DFT results

* CaMn2P2 in P-3m1, +1.5% uniaxial strain along [0001], other dimensions held: DFT-PBEsol DOS within ~0.2 eV of EF 0.659 states/eV per atom, spin polarization near EF 16.38 %, largest atomic spin magnetic moment 1.694 μB, E_strain 1.986 meV per atom, axial stress under uniaxial loading (tensile positive) 2.630 GPa; vs observed: unstrained CaMn2P2 (P-3m1): ordered moment = 4.2 μB (single crystal, for Mn, 6 K, single-crystal neutron diffraction)
* LaPbSbO6 in P312: BLYP bulk modulus B 106 GPa
* YCu2P2 in P-3m1: SCAN+rVV10 DOS within ~0.2 eV of EF 0.460 states/eV per atom
* AuMg2GaO4 in I-42m: DFT-PBEsol V/N 13 Å^3/atom
* CaZrP in P4/nmm: OFR2 formation energy per atom -1.0 eV/atom
* Ga7P2As3Sb2 in R3m: GFN1-xTB (tight binding) V/N 25 Å^3/atom
* Cd4SnSe5 in Imm2: DFT-PBEsol wavenumber of the lowest-lying optical phonon at the Brillouin zone centre (negative if imaginary) 12.45 cm^-1
* AlGaS3 in Cc: DFT-r2SCAN static dielectric constant ε0 9
* La6Sb3Se2S in C2/m, +1.5% uniaxial deformation along [010]: DFT-HSE06 DOS within ~0.4 eV of EF 0.356 states/eV per atom, E_strain 3.208 meV per atom, axial stress under uniaxial loading (tensile positive) 2.116 GPa
* KCu3O2 in P2: DFT-r2SCAN K-site bond length averaged over the 2 nearest neighbours 2.664 Å
* RbAcSe2 in P63/mmc, lattice fixed to that of RbAcTe2: DD-r²SCANH computed bandgap energy 3.9 eV
* Nb2W2VC5 in P3m1: PBEsol+DMFT maximum long-time d-shell magnetic moment in the paramagnetic phase 0.283 μB, largest instantaneous d-electron local moment 1.753 μB, quasiparticle mass enhancement factor m*/mb 1.131